Computed values

We ran PET-OMat-S (machine-learned potential) on AgCuSn2 [P4/mmm, No. 123] and found that its elastic modulus C11 is 76.90 GPa, its elastic modulus C12 is 56.32 GPa, its elastic modulus C13 is 46.53 GPa, its elastic modulus C33 is 89.92 GPa and its elastic modulus C44 is -3.53 GPa. We ran DFT (r2SCAN) on LaAgInGa2 [C2, No. 5] and found that its density of states within about 0.4 eV of the Fermi energy is 0.296 states/eV per atom and its max. Γ phonon freq. (computed cell) is 221.2 cm^-1. When CrSeTe [P3m1, No. 156] is calculated with rVV10 (remark: without LO-TO splitting), the highest optical phonon frequency at Γ is 235 cm^-1. When LaAgAu2 [I4/mmm] is calculated with DFT (LDA), the average volume per atom is 21.1 A^3/atom. When Na3AgTe [P63/m, No. 176] is calculated with hybrid DFT (HSE06) (remark: without LO-TO splitting), the highest optical phonon frequency at Γ is 249 cm^-1. We ran DFT-PBEsol on HfAgPtPd [Pmmm, No. 47] and found that its enthalpy of formation is -0.56 eV atom⁻¹. When YNiAs [P63/mmc] is calculated with PBEsol+DMFT, the largest paramagnetic-state d-shell local moment at long times is 0.023 μ_B, the largest instantaneous d-shell moment m_inst is 0.966 μ_B and the quasiparticle mass renormalisation is 1.083. When Ba2RhVO6 [Fm-3m] is calculated with PET-MAD-S 1.6 (machine-learned potential), the minimum optical phonon frequency ω_min at the Γ point (imaginary modes negative) is 132.6 cm^-1, the lattice thermal conductivity (κ_xx + κ_yy + κ_zz)/3 at 300 K is 6.641 W m⁻¹ K⁻¹ and the Tr(κ_L)/3 at 300 K with zero isotopic mass variance is 6.658 W m⁻¹ K⁻¹. When GaB2N2As [P3m1, No. 156] is calculated with rVV10 (remark: without LO-TO splitting), the highest optical phonon frequency at Γ is 1011 cm^-1. We ran SevenNet-0 (machine-learned potential) on In3GaAs3Sb [Cm] and found that its compression modulus is 42 GPa. When MgZn3S2Se2 [R-3m, No. 166] (constrained to the MgCd3S2Se2 lattice) is calculated with DFT (r2SCAN), the nearest-neighbor distance averaged over all atoms is 2.742 Å and the ⟨d⟩ from the Zn site to its 6 NNs is 2.757 Å. We ran vdW-DF-cx on BiSeI [P63mc, No. 186] and found that its compression modulus is 25 GPa. As measured, unstrained TiN (Fm-3m) has a volume of 9.49 Å³/atom (diffraction). When rock salt TiN [Fm-3m, No. 225] (biaxially strained by +1% in the (111) plane) is calculated with DFT-PBEsol, the average volume per atom is 9.4 A^3/atom. We ran vdW-DF-cx on Zn2InAl2 [I4/mmm] and found that its density of states within about 0.2 eV of the Fermi energy is 0.273 states/eV per atom. Measurements on SrZn2P2 (P-3m1) at ambient pressure find a band gap of 1.7 eV (powder, diffuse reflectance). When SrZn2P2 [P-3m1, No. 164] (at 12 GPa) is calculated with HSE06@PBE, the calculated band gap is 1.36 eV. Experimentally, unstrained Ta2Co (I4/mcm) has a volume of 15.49 Å³/atom (diffraction). We ran EAM (force field) on Ta2Co [I4/mcm] (+1% biaxial strain in the (110) plane) and found that its average volume per atom is 15.9 A^3/atom. We ran DFT (r2SCAN) on SrRuNiO6 [P312, No. 149] (remark: without LO-TO splitting) and found that its highest optical phonon frequency at Γ is 708 cm^-1. When RuRhZnSn [F-43m] is calculated with hybrid DFT (HSE06) (remark: without LO-TO splitting), the highest optical phonon frequency at Γ is 211 cm^-1. When BaAlAs2O8 [P-3m1, No. 164] is calculated with DFT (r2SCAN), the minimum optical phonon frequency ω_min at the Γ point (imaginary modes negative) is -74.79 cm^-1. We ran DFT (r2SCAN) on ZrTiTa2Si2 [P4mm, No. 99] and found that its minimum optical phonon frequency ω_min at the Γ point (imaginary modes negative) is 130.8 cm^-1. Experiment gives unstrained CuInS2 (chalcopyrite, I-42d) a band gap of 1.5 eV. When CuAu-ordered CuInS2 (biaxially strained by +0.5% in the (001) plane) is calculated with DFT (LDA), the calculated band gap is 0.15 eV. When InGa3N4 [P-4m2, No. 115] (uniaxially strained by +1.5% along [100]) is calculated with DFT (r2SCAN), the E(ε) − E(0) is 2.072 meV per atom and the σ (uniaxial, tension positive) is 3.633 GPa. When K6O2S [P-31m, No. 162] (at 3 GPa) is calculated with PBEsol0, the minimum optical phonon frequency ω_min at the Γ point (imaginary modes negative) is -52.46 cm^-1. When Ta2CuAl5 [P4/mmm] (on the lattice of Mo2CuAl5) is calculated with DFT-PBEsol, the ρ(300 K) is 58.0 micro-ohm cm.